Crystal, Space group, Case, Theory, Remark, Result, experimental value
GeTi₃O₈, P312, "ε_[0001] = -3%, uniaxial", PBEsol, -, atomic volume 22.9 Å³ per atom, -
TiTaGeSi₃, C2, -, PBEsol, -, D(E) averaged from about 0.2 eV below to about 0.2 eV above E_F 0.277 states/eV per atom, -
wurtzite MgO, -, "[1-100], [11-20] shear strain component = +3.38%", PBEsol, without LO-TO splitting, maximum zone-center phonon frequency (no LO-TO splitting) 531 cm⁻¹, "unstrained MgO (rocksalt, Fm-3m): highest zone-centre phonon 401 cm⁻¹ (powder, IR absorption)"
NaSbTe2, R-3m, "+3.6% uniaxial strain along [0001], other dimensions held", LDA, doubtful, directionally averaged hole effective mass (harmonic mean) 0.656 m0, -
CaTiB₄C₄, P4/m, -3% biaxial (001) strain at constant perpendicular cell length, PBEsol, -, D(E) averaged from about 0.2 eV below to about 0.2 eV above E_F 0.134 states/eV per atom; E_strain 45.20 meV atom⁻¹; mean in-plane stress σ_∥ (positive = tensile) -27.82 GPa, -
GaAl₃As₄, Cm, -, HSE06@PBE, -, computed E_g^dir 1.763 eV, "Ga0.25Al0.75As (alloy, F-43m): smallest direct gap 2.42 eV (300 K, Schottky barrier photoresponse)"
MgCd₃Zn₄O₈, P3m1, biaxially strained by +1% in the (0001) plane, PBEsol, -, CBM effective mass 0.09 m0, -
TiCrC2, R-3m, -3.6% uniaxial strain along [0001], PET-OMat-S (machine-learned potential), -, lowest ω_opt(Γ) (< 0 if imaginary) 159.0 cm⁻¹, -